{"compound": "FeCo7", "space_group": "Cmm2", "system": "+2% uniaxial strain along [010]", "method": "DFT (PBE)", "total magnetic moment per atom [μ_B/atom]": 1.72}
{"compound": "MnCoB₂", "space_group": "Amm2, no. 38", "method": "DFT-LDA", "total magnetic moment per atom [μ_B/atom]": 0.33, "experiment": "Co0.5Mn0.5B (alloy, Pnma): saturation moment per atom = 0.4245 μB (VSM)"}
{"compound": "BaSrCoNiO5", "space_group": "Pmmm", "system": "at 6 GPa", "method": "PBE+U", "remark": "doubtful: the cell isn't fully relaxed", "total magnetic moment per atom [μ_B/atom]": 0.53}
{"compound": "PtCo₃Si₄", "space_group": "Amm2, no. 38", "system": "(010) biaxial strain, ε∥ = +1.5%, ε⊥ = 0", "method": "DFT (PBEsol)", "total magnetic moment per atom [μ_B/atom]": 0.17}
{"compound": "BeMn₂GeO₄", "space_group": "C222₁, no. 20", "method": "PBE+U", "total magnetic moment per atom [μ_B/atom]": 0.00}
{"compound": "CoAg", "space_group": "P6̄m2, no. 187", "method": "DFT-LDA", "total magnetic moment per atom [μ_B/atom]": 0.80}
{"compound": "Heusler Ni₂VSn", "space_group": "Fm3̄m, no. 225", "method": "PW91", "total magnetic moment per atom [μ_B/atom]": 0.20}
{"compound": "CoCu2", "space_group": "P-3m1", "system": "on the lattice of PtCu2", "method": "DFT (PBE)", "total magnetic moment per atom [μ_B/atom]": 0.57}
{"compound": "Ba₃TiMn₂O₉", "space_group": "Cmm2, no. 35", "method": "r2SCAN meta-GGA", "total magnetic moment per atom [μ_B/atom]": 0.40}
{"compound": "Lu₈MnZn₃", "space_group": "P6₃mc, no. 186", "method": "DFT (PBE)", "total magnetic moment per atom [μ_B/atom]": 0.11}
{"compound": "Fe3Co3Zn2C2", "space_group": "P4mm", "method": "WC", "total magnetic moment per atom [μ_B/atom]": 0.51}
{"compound": "Cr3Si-type V₃Ge", "system": "in the unit cell of V₃Si", "method": "MS2", "total magnetic moment per atom [μ_B/atom]": 0.10}
{"compound": "CoNiCu", "space_group": "P3m1, no. 156", "method": "DFT (PBEsol)", "total magnetic moment per atom [μ_B/atom]": 0.69}
{"compound": "Sr₄HfCr₃O₁₂", "space_group": "Cmmm, no. 65", "method": "PBE+U", "total magnetic moment per atom [μ_B/atom]": 0.10}
{"compound": "FeClI", "system": "two-dimensional crystal", "method": "HSE06 hybrid DFT", "total magnetic moment per atom [μ_B/atom]": 1.33}
{"compound": "VPtSe₂Te₂", "space_group": "Pm, no. 6", "method": "DFT-LDA", "total magnetic moment per atom [μ_B/atom]": 0.14}
{"compound": "SmHfSi", "space_group": "I4/mmm, no. 139", "method": "DFT (PBE)", "total magnetic moment per atom [μ_B/atom]": 2.09}
{"compound": "Ba2CoSi2O7", "space_group": "P-421m", "system": "spins alternating (100) planes", "method": "r2SCAN meta-GGA", "total magnetic moment per atom [μ_B/atom]": 0.00}
{"compound": "Ni2AuAg", "space_group": "P2/m", "method": "DFT (PBEsol)", "total magnetic moment per atom [μ_B/atom]": 0.19}
{"compound": "CrFePd₆", "space_group": "I4mm, no. 107", "system": "[110] axis strained by +1.5%, remaining dimensions unchanged", "method": "DFT-LDA", "remark": "doubtful: the run may have ended in a false, metastable or unconverged electronic or spin state", "total magnetic moment per atom [μ_B/atom]": 0.34}
{"compound": "HfCo6Ge6", "space_group": "P6/mmm", "method": "DFT (PBE)", "total magnetic moment per atom [μ_B/atom]": 0.00}
{"compound": "Cu₂ReBr₆", "system": "two-dimensional crystal", "method": "HSE06 hybrid DFT", "total magnetic moment per atom [μ_B/atom]": 0.33}
{"compound": "CoNi₂AgAl₄", "space_group": "Pmmm, no. 47", "method": "DFT (PBEsol)", "total magnetic moment per atom [μ_B/atom]": 0.06}
{"compound": "ordered CoGe₀.₅Si₀.₅", "space_group": "Pmma, no. 51", "method": "DFT (PBE)", "total magnetic moment per atom [μ_B/atom]": 0.27}